Computed values

| Crystal | Symmetry | Case | Functional | Remark | Result | experiment |
|---|---|---|---|---|---|---|
| ScGe2SbTe5 | P3m1 | - | rev-vdW-DF2 | - | volume 29.2 Å³/atom | - |
| FeTeSe | Pmn2₁ | -0.75% uniaxial strain along [010] | DFT-PBEsol | - | volume 18.0 Å³/atom | - |
| LaYH₆O₆ | P6̄ | +2.4% biaxial strain in the (0001) plane, other dimensions held | MS2 | - | hole mass (harmonic mean over directions) 1.091 m_e; energy relative to the unstrained cell 3.332 meV/atom; mean in-plane stress, positive in tension 3.013 GPa | - |
| Sn₂SSe | Pmc2₁ | - | DFT-HSE06 | - | calculated band gap 0.90 eV | - |
| ZnCd₂F₂Br₄ | Pmmm | - | DFT-r2SCAN | - | calculated band gap 2.36 eV | - |
| Cd₅S₂Se₂Te | I4̄m2 | -4.5% uniaxial strain along [001] | optB88-vdW | - | calculated band gap 0.54 eV | - |
| CoPd | Pm3̄m | - | PW91 | - | density of states within about 0.2 eV of the Fermi level 1.630 states/eV per atom; mean Fermi velocity 2.398 10⁵ m/s; spin polarisation near the Fermi level -88.02 %; largest spin moment on one atom 2.006 μB | Co0.5Pd0.5 (alloy, Fm-3m): ordered moment = 1.97 μB (for Co, magnetic diffuse neutron scattering) |
| L12 Pt₃Pb | Pm3̄m | - | PW91 | - | volume 17.9 Å³/atom | volume = 16.71 Å³/atom (diffraction) |
| AgNO₃ | R3̄c | - | DFT-PBE | - | hole mass (harmonic mean over directions) 2.333 m_e | - |
| InB2AlN4 | P-4m2 | - | MACE-MPA-0 (machine-learned potential) | - | lowest optical phonon at the zone centre (negative if imaginary) 130.3 cm⁻¹ | - |
| WS2 | - | sheet | HSE06@PBE | - | ionization energy 5.89 eV | - |
| 15R-ZnS | R3m | - | SevenNet-l3i5 (machine-learned potential) | - | formation energy -0.82 eV/atom | ZnS (sphalerite, F-43m): formation enthalpy = -202.9 kJ/mol (298 K) |
| HfZr₂Se₆ | P3̄m1 | - | DFT (LDA) | doubtful: it includes the strain energy of another functional's geometry | formation energy -1.07 eV/atom | - |
| NiSi | Pmmn | - | DFT-r2SCAN | - | density of states within about 0.2 eV of the Fermi level 0.258 states/eV per atom; mean Fermi velocity 6.172 10⁵ m/s; shear modulus (Hill average) 78.08 GPa; Young's modulus (Hill average) 205.2 GPa; Poisson's ratio (Hill average) 0.314; longitudinal speed of sound in a polycrystal 6.724 km/s | NiSi (Pnma): Young's modulus = 132 GPa (average for polycrystalline thin film) |
| HfN | P6₃mc | - | TPSS | - | density of states within about 0.2 eV of the Fermi level 0.706 states/eV per atom; mean Fermi velocity 3.741 10⁵ m/s | - |
| HfSnSi2O8 | Pmmm | - | DFT-PBEsol | - | energy relative to the Immm order -6.516 meV/atom | - |
| Pb₂ScNbO₆ | Amm2 | +1% uniaxial strain along [100] | DFT-PBEsol | - | longest distance from Nb to its first shell of neighbours 1.964 Å; mean transverse strain -0.321 % | - |
| W2SeTe3 | P-3m1 | at 2 GPa | DFT (LDA) | - | calculated smallest direct gap 0.681 eV | - |
| rock-salt ScN | Fm3̄m | - | rSCAN | - | calculated band gap 0.32 eV | band gap = 1.2 eV (rock salt, ARPES) |
| GeSi₂ | Imm2 | - | DFT-PBEsol | - | volume 21.0 Å³/atom | - |
| AuCuSn₂ | P3̄m1 | +1.5% uniaxial strain along [1-100] | optB88-vdW | - | density of states within about 0.2 eV of the Fermi level 0.318 states/eV per atom | - |
| W₃VS₅Se₃ | P3m1 | - | DFT-HSE06 | - | net magnetic moment 0.08 μB/atom | - |
| ScSbSe₂Te | - | freestanding sheet | DFT-PBE | doubtful | ionization energy 4.55 eV | - |
| BiPO₄ | Pbcn | - | DFT-r2SCAN | - | volume 12.2 Å³/atom | BiPO4 (P21/m): volume = 13.44 Å³/atom (diffraction) |
| Hf₃Ti₂NbN₆ | Amm2 | - | DFT-r2SCAN | - | density of states within about 0.4 eV of the Fermi level 0.362 states/eV per atom | - |
| PdAuSn₄Sb₄ | C222 | +1.2% uniaxial strain along [010] | DFT-PBE | - | uniaxial stress, positive in tension 0.739 GPa | - |
| Sr2ZrRuO6 | C2/m | - | DFT-PBE | - | volume 13.4 Å³/atom | - |
| AuIn5S8 | F-43m | - | DFT-PBE | without LO-TO splitting | highest zone-center phonon frequency 342 cm-1 | - |
| SrCaTi2O6 | P4/mmm | - | DFT-PBE | - | formation energy -3.09 eV/atom | - |
| Pb3Zr2SnO9 | Amm2 | - | SevenNet-l3i5 (machine-learned potential) | - | formation energy -2.08 eV/atom | - |
| B₆N₅P | Amm2 | - | PBE+D3(BJ) | doubtful: the gap is so narrow that the bands may be crossed or inverted | calculated band gap 0.14 eV | - |
| calcite-type GaBO3 | R-3c | +1.5% biaxial strain in the (0001) plane | DFT-PBE | - | mean electron effective mass 0.51 m_e | - |